Computed values

| formula | symmetry | system | method | remark | result | experiment |
|---|---|---|---|---|---|---|
| orthorhombic Sr5W3O14 | Aea2, #41 | Y incorporated on the Sr sublattice | the study of a defect in HSE06 (with r2SCAN's lattice and size correction) | - | donor level below the CBM (HSE06) 0.64 eV; HSE06 ionization energy of the deepest defect level, measured from the nearer band edge 0.64 eV | - |
| triclinic Y7HgMn8Te8O48 | P1, #1 | - | r2SCAN+U | the magnetic order is undecided | magnetic moment 0.01 μB/atom | - |
| monoclinic Cd2Pb2As3P | C2, #5 | (001) face | r2SCAN+rVV10 | - | specific surface energy 0.60 J m⁻² | - |
| tetragonal Ce2MgSi2 | P4/mbm, #127 | - | r²SCAN | the magnetic order is undecided | maximum on-site magnetic moment 0.91 Bohr magnetons; saturation magnetisation μ_0M_s 0.20 T; magnitude of the spin polarisation P at the Fermi energy 61 %; energetic preference for ferromagnetism over the lowest-lying alternative ordering 1 meV per magnetic atom | ordered moment = 1.4 μB (for Ce, at 2 K, by neutron diffraction, on a single crystal) |
| Ga4Sb3N | P-43m | - | r²SCAN | - | magnetic moment 0.00 μB/atom | - |
| orthorhombic strontium orthoplumbate | Pbam, #55 | - | r2SCAN+rVV10, averaged at 300 K | - | average effective mass of holes 3.39 m0 | - |
| tetragonal Cu8Ag | I4/mmm, #139 | - | r²SCAN | - | crystallographic density Dx 9.38 g/cm³; E_hull (compound itself excluded from the hull) 45 meV atom⁻¹; cohesive energy 3.74 eV per atom; total DOS at the Fermi energy 0.29 per eV per atom | - |
| monoclinic As2TeSe2 | P2_1/c, #14 | - | r²SCAN | - | formation energy per atom -0.10 eV per atom | - |
| orthorhombic YWN2 | Pnma, #62 | - | r2SCAN+rVV10 | - | B0 250 GPa | - |
| orthorhombic magnesium orthotitanate | Ima2, #46 | - | r²SCAN | - | formation energy per atom -3.14 eV per atom | Mg2TiO4 (Fd-3m): formation enthalpy = -2164 kJ/mol (298 K) |
| Pb5Bi3 | Amm2 | (010) surface | r2SCAN+rVV10 | - | WF 3.93 eV | - |
| Ca2Zr3O8 | C2/m | - | SCAN | - | magnetic moment 0.00 μB/atom | - |
| orthorhombic La2Rh4Bi3 | Cmce, #64 | - | r²SCAN | - | formation energy per atom -0.60 eV per atom | - |
| orthorhombic LaPt5Si3 | Cmcm, #63 | pH: 7 | a Pourbaix diagram (r2SCAN, with tabulated energies of ions and oxides) | - | Pourbaix decomposition energy at pH 7 and 1.23 V 3.64 eV per atom; fraction of atoms, not counting oxygen and hydrogen, that pass into solution or the gas phase at pH 7 and a potential of 1.23 V 44 %; V(O-containing solid products)/V(parent) at pH 7, E = 1.23 V 1.0 | - |
| La12Ni6Zn | Im-3 | - | r²SCAN | - | mean atomic volume 27.6 A^3/atom | - |
| orthorhombic CuHgInTe3 | C222_1, #20 | neutral Cu monovacancy | r²SCAN | - | change in total supercell magnetisation on introducing a vacancy 0.00 Bohr magnetons | - |
| Mg3TeSe2 | Cc | - | DD-r2SCANH with spin-orbit coupling | - | Eg^dir − Eg (DD-r2SCANH) 0.00 eV | - |
| orthorhombic Y3Ni2Ge3 | Cmcm, #63 | - | r²SCAN | - | magnetic moment 0.00 μB/atom | - |
| tetragonal aluminum arsenate | I-4, #82 | - | r2SCAN+rVV10 | - | energy separation to the next conduction band at the CBM 3.86 eV; minimum splitting between the top two valence bands near the VBM 0.00 eV; smallest principal effective mass of holes 11.95 m0; largest principal effective mass of holes 21.19 m0; depth of the highest opposite-spin valence state below the valence band maximum 0.00 eV; energy separation between the highest and second-highest valence bands at the VBM k-point 0.00 eV | - |
| brannerite-type zinc metavanadate | - | element: O, face: (1 1 1) | r2SCAN+U | - | surface V_O formation energy 2.53 eV | - |
| monoclinic CsAg2BiS3 | P2_1/c, #14 | - | HSE06 | - | theoretical min. direct gap 1.82 eV | - |
| rhombohedral ZnIn4P4S | R3m, #160 | - | r²SCAN | - | mean atomic volume 24.7 A^3/atom | - |
| rhombohedral Sc2MnFe3 | R-3m, #166 | (10-11) face | r²SCAN | - | specific surface energy 2.04 J m⁻² | - |
| cubic Sc4C | Pm-3m, #221 | non-spin-polarized | r²SCAN | - | formation energy per atom -0.18 eV per atom | - |
| trigonal Be35IrO36 | P3m1, #156 | - | r²SCAN | - | maximum on-site magnetic moment 1.38 Bohr magnetons; saturation magnetisation μ_0M_s 0.00 T; energetic preference for ferromagnetism over the lowest-lying alternative ordering -2 meV per magnetic atom | - |
| orthorhombic HfVTc | Imma, #74 | (121) face | r²SCAN | - | specific surface energy 2.90 J m⁻² | - |
| α-cobalt metavanadate | C2/m, #12 | - | r2SCAN+rVV10 | - | B0 91 GPa | - |
| cubic TiMo | Pm-3m, #221 | - | r²SCAN | - | formation energy per atom 0.00 eV per atom | - |
| orthorhombic La8MnIr24Ga15 | Cmm2, #35 | - | r²SCAN | - | formation energy per atom -0.74 eV per atom | - |
| orthorhombic ZnHfN2 | Pna2_1, #33 | (210) face | r2SCAN+rVV10 | perhaps lowered by a distortion | specific surface energy 1.98 J m⁻² | - |
| bismite (bismuth oxide) | - | - | r2SCAN, without spin-orbit coupling, over all directions | - | conduction-band effective mass 0.79 m0 | - |
| orthorhombic Na3SnF7 | Imma, #74 | (121) face | r2SCAN+rVV10 | about 0.3 eV more on a face of like energy | semilocal IP 8.53 eV; electron affinity Eea calculated with a semilocal XC functional 2.96 eV | - |